{"formula": "ordered Hf0.25Zr0.75Si0.75Ge0.25", "sg": "Pm", "xc": "PET-OMat-S (machine-learned potential)", "volume per atom [Å^3/atom]": 17.9}
{"formula": "ordered In0.75Al0.25N", "sg": "P3m1", "xc": "LDA", "volume per atom [Å^3/atom]": 14.0}
{"formula": "BiCuSeO", "sg": "P4/nmm", "case": "at 16 GPa", "xc": "r²SCAN", "volume per atom [Å^3/atom]": 15.1}
{"formula": "WSiC2", "sg": "P3m1", "xc": "MACE-MPA-0 (machine-learned potential)", "minimum optical phonon frequency ω_min at the Γ point (imaginary modes negative) [1/cm]": 12.09}
{"formula": "Al2Se2ClBr", "sg": "Pmm2", "case": "+1.2% biaxial strain in the (001) plane", "xc": "PBE0", "calculated E_g^dir [eV]": 3.021}
{"formula": "F2Fe2OS2Sr2", "sg": "I4/mmm", "case": "uniaxial strain ε = +2% along [100]", "expt.": "F2Fe2OS2Sr2 (I4/mmm): ordered moment = 3.3 μB (for Fe, give or take 0.1, taking the structure to be a non-collinear two-k one, at 12 to 20 K, by neutron diffraction, on a powder)", "xc": "PBE", "D(E) averaged from about 0.2 eV below to about 0.2 eV above E_F [states/eV per atom]": 0.385, "maximum local spin moment [μ_B]": 3.443, "strain energy E_s [meV per atom]": 1.732, "uniaxial stress (tension positive) [GPa]": 1.904}
{"formula": "ordered Ge0.25Si0.75", "sg": "R3m", "xc": "GFN1-xTB (tight binding)", "calculated band gap [eV]": 0.33}
{"formula": "CuAu-ordered Ga0.5Al0.5As", "case": "-2% isotropic strain within the (001) plane", "xc": "PBE", "strain energy E_s [meV per atom]": 6.715, "average in-plane normal stress (+ tensile, − compressive) [GPa]": -2.290}
{"formula": "FeCo3", "sg": "Pmmm", "case": "+2% uniaxial strain along [010], other dimensions held", "xc": "PBEsol", "magnetic moment [μ_B/atom]": 1.82}
{"formula": "InAlN2", "sg": "P3m1", "case": "-1.5% uniaxial strain along [0001]", "expt.": "Al0.5In0.5N (alloy, wurtzite, P63mc): optical gap = 2.56 eV (film, sputtered on sapphire, degenerate n-type 10^20-10^21 cm-3, Burstein-Moss shifted)", "xc": "HSE06", "calculated E_g^dir [eV]": 1.837}
{"formula": "TaTi", "sg": "Cmmm", "xc": "EAM (force field)", "remark": "without LO-TO splitting", "highest optical phonon frequency at Γ [1/cm]": 243}
{"formula": "TiSe2O6", "sg": "P21/c", "case": "+3% biaxial strain in the (100) plane", "expt.": "unstrained TiSe2O6 (P21/c): volume = 13.75 Å³/atom (diffraction)", "xc": "r²SCAN+D3(BJ)-ATM", "volume per atom [Å^3/atom]": 14.5}
{"formula": "Ag2BaSe4Sn", "sg": "I222", "case": "uniaxial strain ε = +1.5% along [001]", "xc": "PBE", "strain energy E_s [meV per atom]": 0.445, "uniaxial stress (tension positive) [GPa]": 0.346}
{"formula": "NiPS3", "sg": "C2/m", "case": "uniaxial strain ε = -1% along [100]", "expt.": "unstrained NiPS3 (monoclinic layered honeycomb, C2/m): ordered moment = 1.05 μB (for Ni, quoted from earlier experiment)", "xc": "LDA", "maximum local spin moment [μ_B]": 0.884}
{"formula": "AgBr", "sg": "Fm-3m", "case": "constrained to the AgCl lattice", "expt.": "unstrained AgBr (Fm-3m): electron mass = 0.29 m_e (weighted average over directions)", "xc": "WC", "effective mass of electrons [m0]": 0.18}
{"formula": "SnO", "case": "sheet", "xc": "PBE", "ionization potential (IP) [eV]": 5.35}
{"formula": "ordered GaAl0.5In0.5O3", "sg": "R3", "case": "pressurized to 2 GPa", "xc": "PBEsol", "direction-averaged hole mass m_h (harmonic mean) [m0]": 1.661}
{"formula": "RbO4Cl", "sg": "F-43m", "case": "+2.4% biaxial strain in the (001) plane", "expt.": "unstrained RbO4Cl (F-43m): volume = 18.65 Å³/atom (diffraction)", "xc": "LDA", "volume per atom [Å^3/atom]": 17.0}
{"formula": "Br2Ti", "case": "isolated sheet, constrained to the ZrBr2 lattice", "xc": "PBEsol", "remark": "doubtful: the gap is so narrow that the bands may be inverted", "direction-averaged hole mass m_h (harmonic mean) [m0]": 1.885}
{"formula": "GaLi2Rh", "sg": "F-43m", "case": "+1.5% isotropic strain within the (001) plane", "xc": "LDA", "calculated band gap [eV]": 0.00}
{"formula": "Ag2AuSn", "sg": "P3m1", "case": "+1.5% isotropic strain within the (0001) plane", "xc": "LDA", "calculated band gap [eV]": 0.00}
{"formula": "HgMnSSe", "sg": "R3m", "xc": "AM05", "remark": "doubtful: it relaxed to a cell whose proportions differ from the given one's by over 8%", "D(E) averaged from about 0.2 eV below to about 0.2 eV above E_F [states/eV per atom]": 0.517, "average v_F [10⁵ m/s]": 2.438, "spin polarization near E_F [%]": -4.62, "maximum local spin moment [μ_B]": 2.596}
{"formula": "AgCdMg2", "sg": "Fm-3m", "case": "uniaxial strain ε = -2% along [111]", "xc": "PBE+D4", "D(E) averaged from about 0.2 eV below to about 0.2 eV above E_F [states/eV per atom]": 0.273, "average v_F [10⁵ m/s]": 12.56}
{"formula": "O2Tb", "sg": "Fm-3m", "case": "constrained to the PrO2 lattice", "expt.": "unstrained O2Tb (fluorite, Fm-3m): band gap = 2.0 eV (powder, diffuse reflectance)", "xc": "LAK", "calculated band gap [eV]": 0.28}
{"formula": "Ge2Sc2Te5", "sg": "P-3m1", "case": "-0.75% isotropic strain within the (0001) plane", "xc": "HSE06", "calculated band gap [eV]": 0.94}
{"formula": "face-centered cubic Pd", "expt.": "shear modulus = 44 GPa (fcc), Young's modulus = 117 GPa (99.5% purity), C11 = 227.1 GPa (single crystal, 300 K), C12 = 177.1 GPa (single crystal, 293 K, ultrasonic)", "xc": "PBEsol", "D(E) averaged from about 0.2 eV below to about 0.2 eV above E_F [states/eV per atom]": 2.138, "average v_F [10⁵ m/s]": 2.964, "isotropic shear modulus μ (Hill approximation) [GPa]": 52.87, "VRH-averaged elastic modulus E [GPa]": 146.1, "second-order elastic constant C11 [GPa]": 245.5, "second-order elastic constant C12 [GPa]": 185.2}
{"formula": "CoRu", "sg": "R-3m", "xc": "PBEsol", "bare c-axis plasma frequency ω_p,c [eV]": 6.436, "ρ_0λ averaged over transport directions [10⁻¹⁶ Ω m²]": 4.609, "resistivity–mean free path product in the basal plane [10⁻¹⁶ Ω m²]": 4.136, "ρλ figure of merit for c-axis transport [10⁻¹⁶ Ω m²]": 5.973}
{"formula": "LaPd2", "sg": "P6/mmm", "case": "+2% isotropic strain within the (0001) plane", "xc": "PBE", "remark": "doubtful", "strain energy E_s [meV per atom]": 9.949}
{"formula": "AsGaN4Y2", "sg": "Pm", "xc": "PBEsol", "remark": "doubtful", "direction-averaged hole mass m_h (harmonic mean) [m0]": 0.954}
{"formula": "O8PbSiTi2", "sg": "P3m1", "case": "pressurized to 4 GPa", "xc": "PBEsol0", "calculated E_g^dir [eV]": 4.424}
{"formula": "Hg3SSeTe", "sg": "P3m1", "xc": "PBE", "remark": "doubtful", "volume per atom [Å^3/atom]": 31.5}
{"formula": "Co9S8", "sg": "Fm-3m", "case": "uniaxial strain ε = -1% along [001]", "expt.": "unstrained Co9S8 (Fm-3m): volume = 14.39 Å³/atom (diffraction)", "xc": "PBEsol", "volume per atom [Å^3/atom]": 13.1}